| Crystal | Space group | Method | Average volume per atom [Å³/atom] | expt. |
|---|---|---|---|---|
| La2AlO4 | P21/c | r²SCAN | 16.5 | - |
| CrTiF8 | P-1 | r²SCAN+U+rVV10 | 12.1 | - |
| NiInO3 | R3 | HSE | 10.6 | - |
| tetragonal SZO | I4/mcm | r²SCAN | 13.9 | SrZrO3 (Pnma): volume = 13.79 Å³/atom (diffraction) |
| rhombohedral perovskite LaCuO3 | - | HSE | 11.4 | volume = 11.54 Å³/atom (diffraction) |
| BiHg3SeS3Br | Pm | r²SCAN+rVV10 | 27.6 | - |
| Mn2PtO6 | P-31m | r²SCAN+U+rVV10 | 10.9 | - |
| Ge3WN4 | P-1 | r²SCAN | 13.3 | - |
| MnSbO(BO3) | Pnma | r²SCAN+U | 13.3 | - |
| HfSnWSe6 | P3m1 | r²SCAN+rVV10 | 23.8 | - |
| CoAlCrBSe6 | P-1 | r²SCAN+rVV10 | 20.0 | - |
| Cu5FeO4 | P-1 | r²SCAN+U | 13.8 | - |